- LuRu3B2 [#191]: DFT (r2SCAN) cell parameter a 5.442 Å, unit-cell edge length c 3.006 Å; vs experimental value: a = 5.439, c = 3.016 Å (diffraction)
- alpha-Al2O3, Ge–C complex (Ge_Al–C_O), net charge -1 e: DFT (r2SCAN) Bader partial charge q on one aluminum atom lying 2.2 Å from the defect center 2.49 e, mean Bader charge on 2 O atoms at 2.3 Å from the defect centre -1.60 e, mean Bader charge on 2 O atoms at 2.4 Å from the defect centre -1.59 e, Bader partial charge q on one aluminum atom lying 2.4 Å from the defect center 2.47 e, Bader partial charge q on one aluminum atom lying 2.6 Å from the defect center 2.49 e, Bader partial charge q on one oxygen atom lying 2.8 Å from the defect center -1.69 e
- H2* + O* → OH* + H* over Mo(110) at an O precoverage of 10.7 per nm², surface cell area 1.12 nm²: rev-vdW-DF2 (remark: this method missed its lab check on clean surfaces' barriers; the layer has a lower arrangement that the search missed; the layer rearranges into a higher form than its reference, and a lower one may exist) energy barrier measured from the isolated adsorbed reactants 1.37 eV
- the gas-phase ion-pair formation e⁻ + MoO2(NH2) → MoO2⁺ + NH2⁻ + e⁻: r2SCAN-D4//ωB97X-D3(BJ) (remark: not checked against measurements) thermodynamic threshold (T = 0 K) 12.24 eV
- α-quartz SiO2, Li–vacancy complex (Li_i–V_Si), charge -2, spin 1/2, about C1 symmetry, nucleus: Si with 4 O at 1.59 to 1.65 Å, 3.59 Å from the atom with the most spin: DD-PBE0 on HSE06 geometries (remark: HSE06, which gave the structure, may spread the hole too far; the isotropic part lacks core polarization) ²⁹Si isotropic hyperfine coupling constant -0.35 MHz, silicon-29 dipolar hyperfine coupling constant (A∥ − A_iso)/2 -3.05 MHz
- H2O + Ge(SiH3)2(OSiH3)2 reaction yielding Ge(OH)(SiH3)(OSiH3)2 + SiH4 in water, solutes in molecular (undissociated) form, 1 M in pure water, implicit solvation only: ωB97M-V/SMD//B3LYP-D4 (remark: checked against only a few measurements) free energy of reaction ΔG_r (T = 25 °C) -41.9 kJ/mol, electronic reaction energy -24.3 kJ/mol
- non-crystalline Si3N4 with 4.3 surface NH2 and 4.3 surface NH per square nanometer, tricarbonyl(trimethylenemethane)ruthenium adsorbed, 1.16 nm² supercell: r2SCAN+rVV10 (remark: one patch of a glass that a learned potential made; the slab has a lower form) minimum interatomic distance between H of the adsorbed molecule and N of the substrate surface 2.42 Å, net charge of the adsorbed molecule by Bader charge analysis -0.03 e
- zinc-blende GaAs [F-43m], B on As's site, charge -2, no free-carrier scattering: HSE06 (partly with r2SCAN force constants) + T-matrix and Boltzmann transport (remark: the same calculation in r2SCAN missed its lab check on dopants that give free carriers; the defect's scattering is probably a little low) defect concentration for a 10% reduction in lattice thermal conductivity at 300 K 2.4e+19 per cm³, defect concentration for a 50% reduction in lattice thermal conductivity at 300 K 4.6e+20 per cm³
- bare W(110), reaction [C5H4N]* + HfI4 → I* + [C5H4N]HfI3* at a full inhibitor layer of pyridine (bound by pyridine → C5H4N* + ½ H2; 4.7 per nm²), less one molecule per cell,, 1.48 nm² cell, gas at 10 Pa: transition-state theory on rev-vdW-DF2//r2SCAN+rVV10 (remark: not checked against measurements; from a constrained structure, not a true saddle; the top may be a constrained point on the way into the layer; with estimated vibrations) log10 of the rate constant from the adsorbed state in s⁻¹ at 250 °C 3.6
- Zr [#194], 1/3[-12-10](10-10) slip, 2% biaxial compressive strain in the plane: DFT (r2SCAN) (remark: not checked against measurements) unstable stacking energy, atoms relaxed only perpendicular to the fault plane 148 mJ/m², fractional slip displacement at the energy maximum, relaxed only along the plane normal 0.31, maximum restoring stress, relaxation along the plane normal only 2.29 GPa
- the gas-phase dissociation PtHMe3⁺ → PtMe3⁺ + H: ωB97M-V//ωB97X-D3(BJ) (remark: not checked against measurements) ΔE of dissociation at 0 K 1.13 eV
- Si30C10O55H30 supercell representing OSG (SiCOH) with 1 terminal methyl per 3 Si, one CH4 molecule, TS at the bottleneck of a single cell, center 1.69 Å from the nearest atom of the guest-free glass, closest contact d(H···H) = 1.99 Å: r2SCAN+rVV10 (remark: the glass is a bond-switching model; a lower path may be missing) harmonic wavenumber ν̃ of the 13th highest guest mode in a rigid glass matrix 200 cm-1, harmonic wavenumber ν̃ of the 14th highest guest mode in a rigid glass matrix 150 cm-1
- reaction Ti(cyclo[CCHCHCHCH])(CH3)2(Cp)* → Ti(CH3)2(Cp)* + cyclo[CCHCHCHCH]* on Al-terminated Al3Ti(110): harmonic transition-state theory on rev-vdW-DF2 (remark: this method missed its lab check on barriers; the barrier may be too low, as DFT didn't follow the whole path) log10(k_1/s⁻¹), forward step, T = 200 °C 3.7, log10(k_1/s⁻¹), forward step, T = 300 °C 5.5, log10(k_1/s⁻¹), forward step, T = 400 °C 6.7, common logarithm of the rate constant of the back reaction in s⁻¹ per site, at 300 °C and unit coverages 5.1
- amorphous In-Ga-Zn-O (In:Ga:Zn = 2:1:2), O atom (neighbours Ga at 1.86 Å (which has 4 O), Zn at 2.04 Å (4 O), In at 2.21 Å (5 O), In at 2.61 Å (4 O); 4.44 Å from the defect) at an O vacancy holding one H (charge 0; as H on metal; the missing O was bonded to 1 In, 1 Ga and 1 Zn; nearest metals Ga at 1.8 Å, Zn at 1.9 Å, In at 2.7 Å, Zn at 3.0 Å and Zn at 3.3 Å): LAK on r2SCAN geometries (remark: not checked against measurements; a learned potential made the glass; it may ionize in a larger cell; this form is never the stable one in HSE06) ¹⁷O isotropic hyperfine coupling constant -111 MHz, principal value of A(¹⁷O) with the smallest magnitude -103 MHz, intermediate-magnitude principal value of the ¹⁷O hyperfine tensor -104 MHz, largest-magnitude principal value of the ¹⁷O hyperfine tensor -125 MHz
- a free-standing (101) film of 8 cation layers cut from polar orthorhombic (Pca21) HfO2, polar axis c, at -1.5% biaxial strain, with 1 × (OH⁻ added on the positive face and H⁺ added on the negative face) per 35 Å² cell: LDA on r2SCAN+rVV10 geometries (remark: not checked against measurements; rough, as the bare film leaves this phase) adsorption energy ΔE_ads of H2O on the bare slab, normalized per pair of surface charges added (negative if stabilizing) -4.162 eV
- free-standing Hf0.5Zr0.5O2 slab (parent phase: polar orthorhombic Pca21, orientation: (111), cation layers: 5), polar axis c, Hf and Zr in alternate planes, with 1 × (O replaced by N on the positive face and H⁺ added on the negative face) per 45 Å² cell: r2SCAN+rVV10 (remark: not checked against measurements) surface energy σ (mean of both faces, relative to the crystal and free NH3 and H2O at 0 K) 1.81 J m⁻², E − E_ref (ref.: bulk monoclinic P21/c with isolated NH3 and H2O at 0 K) 550.6 meV per cation, parent-crystal ΔE vs. bulk monoclinic (P21/c) 38.7 meV per cation, reaction energy per pair of surface charges added to the bare film, consuming NH3 and releasing H2O (negative = favorable) 0.819 eV